With r2SCAN-L, we obtain for Ga₂Ti₆C in P4/mmm, No. 123 a computed E_gap of 0.00 eV.
With DFT (r2SCAN), we obtain for CuRuTi₄ in P4/mmm, No. 123 a computed E_gap of 0.00 eV.
With DFT-PBEsol, we obtain for GaCu₂Zr in Fm3̄m, No. 225 (uniaxially strained by -0.75% along [111]) a computed E_gap of 0.00 eV.
With HSEsol, we obtain for Al₃Li₂NiY₃ in P6̄2m, No. 189 a computed E_gap of 0.00 eV.
With DFT-PBEsol, we obtain for AlGa₄P₄As in I4̄m2, No. 119 a computed E_gap of 1.31 eV.
With DFT-PBEsol, we obtain for KRbAs₂F₈ in C2, No. 5 a computed E_gap of 4.71 eV.
Calculations on wolframite InTaO4 in P2/c (+0.5% biaxial strain in the (001) plane) with hybrid DFT (HSE06) yield a computed E_gap of 5.30 eV.
With PBE0, we obtain for alpha-cristobalite germanium dioxide in P4₁2₁2, No. 92 (+3% biaxial strain in (110), no Poisson relaxation) a computed E_gap of 6.19 eV. As measured, unstrained GeO2 (rutile, P42/mnm) has a band gap of 4.68 eV (10 K, optical absorption).
Calculations on Ti₃Si₅C₈ in P3m1, No. 156 with HISS yield a computed E_gap of 1.73 eV.
Calculations on AlTaHf in Ima2, No. 46 with r2SCAN+D3(BJ)-ATM+SOC yield a computed E_gap of 0.00 eV.
With MN12-SX, we obtain for VAsO₅ (vanadyl arsenate) in P4/nmm, No. 129 (fixed VPO₅ cell) a computed E_gap of 3.93 eV.
Calculations on Hg₃La₂Ba in P4/mmm, No. 123 (fixed CaLa₂Hg₃ cell) with DFT (LDA) yield a computed E_gap of 0.00 eV.
Calculations on PbSnK₄Se₂Te₂ in Pm, No. 6 with hybrid DFT (HSE06) yield a computed E_gap of 1.43 eV.
Calculations on IrSnNb₆ in Pm3̄, No. 200 with rev-vdW-DF2 yield a computed E_gap of 0.00 eV.
Calculations on PbCd₃S₃Te in P3m1, No. 156 with DFT (LDA) yield a computed E_gap of 0.29 eV.
Calculations on ThCdAg₂Te₄ in P2/m, No. 10 with DSH yield a computed E_gap of 0.77 eV.
Calculations on Zn₃HgMg₂Te₆ in P3m1, No. 156 (fixed Cd₂HgZn₃Te₆ cell) with PBEsol0 yield a computed E_gap of 1.93 eV.
With M06-2X, we obtain for TiBa₃Se₅ in I4/mcm, No. 140 a computed E_gap of 3.86 eV.
Calculations on AlInLi₂Se₄ in I4̄, No. 82 with PBEsol+D3 yield a computed E_gap of 2.25 eV.
With DFT-PBEsol, we obtain for ZnTeO₄ in P2/c, No. 13 (at p = 8 GPa) a computed E_gap of 0.87 eV.
With r2SCAN0, we obtain for 3R-WS2 in R3m (+0.5% uniaxial strain along [11-20]) a computed E_gap of 2.31 eV. As measured, unstrained WS2 (3R, R3m) has an optical gap of 2.07 eV.
With hybrid DFT (HSE06), we obtain for SrHfO₃ (strontium hafnate) in R3̄, No. 148 a computed E_gap of 6.22 eV. When SrHfO3 (cubic perovskite, Pm-3m) is measured, the band gap is 6.1 eV.
Calculations on As (arsenic) in R3̄m, No. 166 with M06-HF yield a computed E_gap of 5.84 eV. Experiment gives As (amorphous) a band gap of 1.18 eV (300 K).
With PBEsol0, we obtain for RhBa₄AsBrCl in P2/m, No. 10 (uniaxially strained by -1% along [010]) a computed E_gap of 1.86 eV.